Simulation summary

Compound; Symmetry; experiment; Theory; Remark; Computed band gap Eg [eV]
W2OF8; P1; -; HSE06; -; 1.63
KCaGeCl5; C2/c; -; HSE06; -; 4.70
SrMnZnP; P4/nmm; -; r2SCAN+rVV10; -; 0.00
K2TeI6; P21/c; optical gap 1.38 eV (optical); HSE06; -; 2.17
NaInSn2F8; P2/m; -; HSE06; -; 3.95
ordered YSe0.25S0.75; Pm-3m; -; HSE06; -; 0.00
CsTiBr4; C2/c; -; HSE06; -; 2.94
Y2Au4CdIn; P4/mmm; -; r2SCAN; -; 0.00
Ba5Sb9; Fdd2; -; HSE06; -; 0.00
Cs4Li2BiSb; P-6m2; -; HSE06; -; 1.01
CaCuGe3; P2/m; -; r2SCAN; -; 0.00
In7SnBi5; Cm; -; r2SCAN+rVV10; -; 0.00
CsScP2Se4S3; C2; -; HSE06; -; 2.47
C10H12S4; P-1; -; HSE06; -; 2.42
ordered Y2Se0.25S0.75; R-3m; -; HSE06; -; 0.00
C18H18N4NiO6; P-1; -; HSE06; -; 3.42
RbLiTlSe2; C2/m; -; HSE06; -; 0.00
Dy3CuSnSe7; P63; -; HSE06; 4f levels left out; 1.91
CeAg3F7; Cm; -; HSE06; -; 2.42
KTl2CaCl5; Cmc21; -; r2SCAN+rVV10; -; 3.47
Na2Tl2B10O17; C2/c; -; HSE06; -; 5.72
Cs3AcU2Te6; C2/m; -; HSE06; -; 1.35
C19H19NS; P21; -; HSE06; -; 3.95
HfTi3N2; P-3m1; -; r2SCAN; -; 0.00